Computed values

| formula | symmetry | system | observed | method | remark | result |
|---|---|---|---|---|---|---|
| Ta3NbMo2C6 | P3m1, no. 156 | - | - | PET-OMAD-S (machine-learned potential) | - | Hill shear modulus 149.8 GPa; Young's modulus (Voigt–Reuss–Hill average) 386.3 GPa; elastic stiffness coefficient c11 497.3 GPa; elastic stiffness coefficient c12 196.1 GPa; elastic stiffness coefficient c13 228.0 GPa; elastic stiffness coefficient c33 456.7 GPa |
| Sr2CuInO3S | P4/nmm, no. 129 | biaxially strained by +1.6% in the (001) plane | unstrained Sr2CuInO3S (P4/nmm): band gap = 2.29 eV (powder, diffuse reflectance) | hybrid DFT (HSE06) | - | computed direct band gap 1.943 eV; energy difference ΔE with respect to the unstrained lattice 4.697 meV/atom; average of the two in-plane principal stresses (tension taken as positive) 2.823 GPa |
| Cu2SnSiO6 | Pmm2, no. 25 | - | - | r²SCAN+D3(BJ) | not the ground state | density 5.234 g/cm^3; avg. NN distance rNN 1.822 Å; lattice parameter a 2.966 Å; c-axis length 5.012 Å; average distance from the Si site to its 4 nearest neighbors 1.654 Å |
| CoNi3Al8 | Pm-3m | - | - | hybrid DFT (HSE06) | - | ΔHf -0.38 eV/atom |
| BaHfF6 | R-3m, no. 166 | - | - | DFT-PBEsol | - | ΔHf -3.85 eV/atom |
| stannite Cu2ZnSiTe4 | I-42m, no. 121 | uniaxial [110] strain of -0.75% | - | PET-OMAD-S (machine-learned potential) | without LO-TO splitting | maximum zone-center phonon frequency (no LO-TO splitting) 344 cm⁻¹ |
| PdNi2InSb | P3m1, no. 156 | 7.5 GPa | - | DFT-PBEsol | - | density of electronic states g(E) within roughly 0.2 eV on either side of the Fermi level 0.496 states/eV per atom |
| AgAlO2 | I-42d, no. 122 | - | - | DFT (r2SCAN) | - | ΔHf -2.15 eV/atom |
| Sr2AgSn3 | Cm, no. 8 | - | - | MACE-MPA-0 (machine-learned potential) | - | B0 33 GPa |
| HgIn4P4S | R3m, no. 160 | - | - | hybrid DFT (HSE06) | - | computed direct band gap 1.164 eV |
| Pt5Ag | P4/mmm, no. 123 | - | - | HSE12 | without LO-TO splitting | maximum zone-center phonon frequency (no LO-TO splitting) 194 cm⁻¹ |
| NaScW2O8 | I-4, no. 82 | - | - | PET-OMAD-S (machine-learned potential) | - | lowest zone-centre optic mode frequency (negative when imaginary) 72.70 cm⁻¹ |
| Si2STeSe2 | Cm, no. 8 | - | - | HSE06+D3(BJ) | - | ΔHf -0.43 eV/atom |
| ScSbO4 | I41/a | - | - | DFT-PBEsol | - | ΔHf -2.31 eV/atom |
| Sr2Ca2Mg2AsP3 | Cm, no. 8 | - | - | DFT (r2SCAN) | - | V/N 25.3 Å³ per atom |
| Na3TeF | Pm-3m, no. 221 | - | - | hybrid DFT (HSE06) | - | computed direct band gap 3.429 eV |
| Cd2GeS4 | I-42m | - | - | DFT-PBEsol | - | computed direct band gap 2.045 eV |
| V7Rh | Im-3m, no. 229 | - | - | MACE-MPA-0 (machine-learned potential) | - | ΔHf -0.16 eV/atom |
| PdNi8 | I4/mmm | - | - | DFT (r2SCAN) | - | density of electronic states g(E) within roughly 0.2 eV on either side of the Fermi level 1.238 states/eV per atom; spin polarisation near the Fermi level -77.32 %; highest spin magnetic moment among all atomic sites 0.839 μ_B |
| Cs2AcLaSe2S2 | P2/m, no. 10 | - | - | r²SCAN+SOC | - | hole effective mass (harmonic mean over directions) 0.660 m0; Cs2AcLaS4–Cs2AcLaSe4 mixing energy (P2/m endmembers as reference) 12.60 meV/atom |
| Ga6N2P3As | P3m1 | +1% biaxial strain in the (0001) plane | - | HISS | - | V/N 17.5 Å³ per atom |
| MgLiCuSnS4 | I-4 | +1% biaxial strain in the (001) plane | - | hybrid DFT (HSE06) | - | lowest zone-centre optic mode frequency (negative when imaginary) 83.97 cm⁻¹ |
| Cu2HgSnTe4 | I-42m | +2.25% biaxial strain in the (001) plane, other dimensions held | - | DFT-PBEsol | - | lowest zone-centre optic mode frequency (negative when imaginary) 38.78 cm⁻¹ |
| La2YHf | Pmmm, no. 47 | - | - | DFT-PBEsol | without LO-TO splitting | maximum zone-center phonon frequency (no LO-TO splitting) 128 cm⁻¹ |